MoTiN(100) slab in P4/nmm, 4.6 Å film / GGA-PBEsol / DOS near E_F (about ±0.2 eV): 0.953 states/eV per atom
TiSrO3(010) slab in P2_1/m, 7.7 Å film / TM (remark: doubtful: it includes the strain energy of another functional's geometry) / surface energy σ: 0.87 J/m^2
Mg2GeO4 in P-3m1 / HSE06 hybrid DFT / volume: 11.0 A^3/atom [measured: Mg2GeO4 (Fd-3m): volume 10.01 Å³/atom (diffraction)]
CoVO4 in C2/m, (001) surface, 5.9 Å film / PBEsol+U / magnetic moment per atom: 0.50 Bohr magnetons per atom
ZrNiAl-type SnPdLa(10-10) slab, 13.1 Å film / r2SCAN meta-GGA / calculated VBM–CBM gap: 0.00 eV
Sr2Pb4Te3Se3 in C2/m / HSE06 hybrid DFT / calculated VBM–CBM gap: 1.30 eV
BiLa2O5 in C2, sulfur replacing oxygen (site 2 of 5), 1 in 20 / HSEsol / calculated maximum bandgap in the neighbourhood of the Fermi energy: 1.670 eV / calculated HOMO-LUMO energy gap ΔE_HL: 1.670 eV
Al8C3N4 in R-3m, oxygen replacing nitrogen (site 2 of 2), 1 in 12 / HSE06 hybrid DFT / DOS near E_F (about ±0.4 eV): 0.080 states/eV per atom
RuWTaTi in P4mm, neutral tungsten vacancy, 32-atom cell, from the pure elements / vdW-DF3-opt2 (remark: doubtful: it includes the strain energy of another functional's geometry) / formation energy E_f: 2.68 eV
monoclinic BaBiO3 in C2/m, Ag substituting for Bi (site 1 of 2), 1 in 6 / WC (remark: doubtful: it includes the strain energy of another functional's geometry) / substitutional energy: 2.84 eV
SrMg2Zn2 in I4/mmm / TM / DOS near E_F (about ±0.2 eV): 0.611 states/eV per atom
Cd3Ag2Au4 in C2/m / r2SCAN meta-GGA / theoretical density: 13.55 g/cm³ / mean nearest-neighbour (NN) spacing: 2.893 angstrom / cell length a: 12.76 angstrom / length of lattice vector b: 4.025 angstrom / unit-cell edge length c: 6.738 angstrom / interaxial angle β in the conventional cell: 108.2 degrees
AlCr4Nb5 in P4/mmm / SevenNet-0 (machine-learned potential) / lowest Γ-point phonon frequency excluding acoustic modes (imaginary reported as negative): 23.33 cm-1
Hf2PdCu in P4/mmm, (110) surface, 9.2 Å film / HSE06 hybrid DFT / calculated VBM–CBM gap: 0.00 eV
ZnO in Pm-3n, neutral O interstitial, 24-atom cell / GGA-PBEsol / median of the energy distribution of optical transitions: 7.628 eV
Cu2O(311) slab in Pn-3m, 7.6 Å film / MACE-MPA-0 (machine-learned potential) / surface energy σ: 0.93 J/m^2